With PBE, we obtain for Ga$_{3}$Al$_{5}$Sb$_{3}$As$_{5}$ (Cm) a mean atomic volume of 26.0 Å³ per atom.
When CrP (Pnma) is measured, the volume is 12.47 Å³/atom (diffraction). With PBE, we obtain for MnP-type chromium monophosphide a mean atomic volume of 12.1 Å³ per atom.